Computed values

We ran r²SCAN+rVV10 on the SnTe$_{3}$ (111) surface [P4/mmm, no. 123] and found that its surface energy is 0.35 J/m². We ran DFT (r2SCAN) on KZr$_{4}$Ni$_{2}$P$_{3}$Te$_{2}$ [R-3m, no. 166] and found that its volume is 20.0 Å³ per atom. We ran DFT (r2SCAN) on the (02-1) surface of Ni7PdSi8 [P-1] (no spin) and found that its work function is 4.93 eV. We ran r²SCAN+rVV10 on germania [R-3m, no. 166] (NSP calculation) and found that its formation energy is -1.71 eV per atom. In experiments on GeO2 (P3121), the formation enthalpy is -550 kJ/mol, or -1.9 eV/atom (298 K, thermochemical tables). We ran r²SCAN+rVV10 on Ga$_{2}$VO$_{4}$(AsO$_{4}$) [P3$_{2}$21, no. 154] and found that its volume is 13.9 Å³ per atom. We ran DFT (r2SCAN) on Bi$_{3}$GeVMoO$_{12}$ [P2$_{1}$/m, no. 11] and found that its magnetic moment is 0.00 μB per atom. We ran hybrid DFT (HSE06) on silicon dioxide [I-43m, no. 217] and found that its calculated least direct gap is 7.66 eV. In experiments on SiO2 (P42/mnm), the optical gap is 8.75 eV (single crystal, 290 K, optical absorption threshold). When Ca$_{2}$HfSiO$_{6}$ [P2$_{1}$/c, no. 14] is calculated with DFT (r2SCAN), the shear modulus is 116 GPa and the Young's modulus is 293 GPa. We ran DFT (r2SCAN) on Al$_{2}$WO$_{6}$ [P321, no. 150] and found that its shear modulus is 127 GPa and its Young's modulus is 320 GPa. When Ru3IrGaGe3 [R3] is calculated with DFT (r2SCAN), the shear modulus is 89 GPa and the Young's modulus is 232 GPa. We ran DFT (r2SCAN) on CuAu [Pmma, no. 51] and found that its volume is 14.5 Å³ per atom. As measured, CuAu (P4/mmm) has a volume of 14.39 Å³/atom (diffraction). We ran DFT (r2SCAN) on NiPd$_{3}$Pt$_{2}$ [P4/mmm, no. 123] and found that its largest atomic moment is 1.11 μB, its magnetisation is 0.37 T, its size of the spin polarisation at Fermi level is 55 % and its lead of parallel spins over the best other order is 17 meV per magnetic atom. We ran DFT (r2SCAN) on Fe$_{5}$AlSb$_{2}$ [I4/mmm, no. 139] (remark: the magnetic order is undecided) and found that its magnetic moment is 1.48 μB per atom. When ordered In$_{0.25}$Al$_{0.75}$P [P6$_{3}$mc, no. 186] is calculated with DFT (r2SCAN), the bulk modulus is 84 GPa. When Ba$_{2}$Hf$_{3}$O$_{8}$ [C2/m, no. 12] is calculated with an estimate of Ce³⁺'s light (r²SCAN+U ΔSCF and a learned potential's force constants), the estimated Stokes shift of Ce³⁺ is 0.37 eV and the estimated width of each of Ce³⁺'s two emission bands at 300 K is 245 meV. We ran DFT (r2SCAN) on DyCo2B2 [I4/mmm] and found that its density is 8.62 g/cm³, its energy above competing phases is -44 meV/atom and its states at Fermi level is 0.28 per eV per atom.